DFT results

When unstrained Y2O3 (Ia-3) is measured, the band gap is 5.6 eV (approximate value). When monoclinic yttrium oxide (biaxial ε∥ = +1.5%, (010) plane) is calculated with r2SCAN meta-GGA, the calculated smallest direct gap is 4.744 eV.
When spinel cadmium aluminate (Fd-3m) (at 4 GPa) is calculated with B1WC, the calculated band gap is 4.36 eV.
When Ti₄VN₄ (I4/m) is calculated with HSE06 hybrid DFT, the density of states within about 0.2 eV of the Fermi level is 0.314 states/eV per atom.
We ran rev-vdW-DF2 on ordered SnS₁.₂₅Se₀.₅Te₀.₂₅ (P3m1) (-1.5% uniaxial strain parallel to [11-20]) and found that its density of states within about 0.4 eV of the Fermi level is 0.192 states/eV per atom, its energy relative to the unstrained cell is 1.411 meV/atom and its uniaxial stress, positive in tension is -1.237 GPa.
We ran r2SCAN meta-GGA on NbMoTi₂O₈ (C222) (biaxial ε∥ = -3%, (001) plane) and found that its volume is 12.0 Å³ per atom.
When Sn2VMo2Te10 (P-3m1) is calculated with TM, the density of states within about 0.4 eV of the Fermi level is 0.839 states/eV per atom, the spin polarisation near the Fermi level is 17.86 % and the largest spin moment on one atom is 1.623 μB.
When Al₃SiCP₂N (Pm) (Pm configuration, 62% heteroatomic pairs) is calculated with HSE06 hybrid DFT, the calculated band gap is 1.23 eV.
When CaAgTe2 (P4/mmm) is calculated with SevenNet-l3i5 (machine-learned potential), the bulk modulus is 35 GPa.
When Sr₂Ca₂Bi₂Se (I4/mmm) (at 1 GPa) is calculated with r2SCAN meta-GGA, the lattice constant a is 5.316 Å, the lattice constant c is 17.36 Å, the density is 5.094 g/cm³, the mean distance to the nearest neighbour is 2.972 Å, the shortest distance from Sr to its first shell of neighbours is 3.078 Å and the longest distance from Sr to its first shell of neighbours is 3.335 Å.
When Na2H16SO12 (P-1) (+2.25% biaxial strain in the (001) plane) is calculated with DFT-LDA, the mean electron mass is 0.52 electron masses.
We ran MACE-MPA-0 (machine-learned potential) on Fe₃Si₂ (R-3m) and found that its bulk modulus is 143 GPa.
We ran B1WC on K₂MgGeS₄ (I-42m) and found that its volume is 23.2 Å³ per atom.
We ran WC on TaNb2N3 (Immm) (at 3 GPa) and found that its density of states within about 0.2 eV of the Fermi level is 0.458 states/eV per atom.
We ran DFT (PBEsol) on monoclinic Cu₂SiS₃ (sheared by +1.8% between the [100] and [010] axes) and found that its hole mass (harmonic mean over directions) is 0.530 m_e, its energy relative to the unstrained cell is 0.737 meV/atom and its shear stress is 0.768 GPa.
When ordered Ge₀.₅Si₀.₅O₂ (P-42₁m) (under biaxial strain of +1.6% in the (100) plane, other dimensions fixed) is calculated with HSE06@PBE, the calculated smallest direct gap is 4.451 eV.
We ran DFT (PBEsol) on TiCr₅Al₂ (P-4m2) (in the TiCr₅Ga₂ lattice) and found that its density of states within about 0.2 eV of the Fermi level is 0.751 states/eV per atom.
When unstrained NiTiO3 (R-3) is measured, the saturation moment per atom is 0.446 μB (in a saturating field, 1.5 K, pulsed-field magnetisation). When ilmenite nickel titanate (R-3) (-1% uniaxial strain parallel to [0001]) is calculated with DFT (PBEsol), the net moment is 0.40 μB per atom.
When Mo₃Ir₂Ni (P-6m2) is calculated with PET-OMat-S (machine-learned potential), the bulk modulus is 252 GPa.
When ordered Cd₀.₈₇₅Zn₀.₁₂₅Se₀.₁₂₅Te₀.₈₇₅ (R3m) (biaxial ε∥ = +2%, (0001) plane) is calculated with DFT-LDA, the calculated smallest direct gap is 0.318 eV.
When C₄H₁₀N₄S₂ (P-1) (at 4 GPa) is calculated with rVV10 (remark: doubtful), the hole mass (harmonic mean over directions) is 1.964 m_e.
When Hf₂CrZn (P4/mmm) (in the Ti₂CrZn lattice) is calculated with MACE-MPA-0 (machine-learned potential), the elastic constant C44 is 82.58 GPa, the Poisson's ratio (Hill average) is 0.391, the longitudinal speed of sound in a polycrystal is 4.913 km/s, the transverse speed of sound in a polycrystal is 2.080 km/s and the elastic Debye temperature is 285.8 K.
Measurements on unstrained BaIn2O4 (monoclinic, P21/c) find a band gap of 2.8 eV (powder, diffuse reflectance). We ran r2SCAN+rVV10 on BaIn₂O₄ (R-3m) (sheared by +1.8% between the [1-100] and [11-20] axes) and found that its calculated smallest direct gap is 1.704 eV.
When AuAgS₄ (P2/c) (biaxial ε∥ = +3%, (001) plane) is calculated with PET-OMat-S (machine-learned potential), the volume is 22.6 Å³ per atom.
When PbGe₃Te₄ (R-3m) is calculated with DFT (PBEsol), the hole mass (harmonic mean over directions) is 0.047 m_e.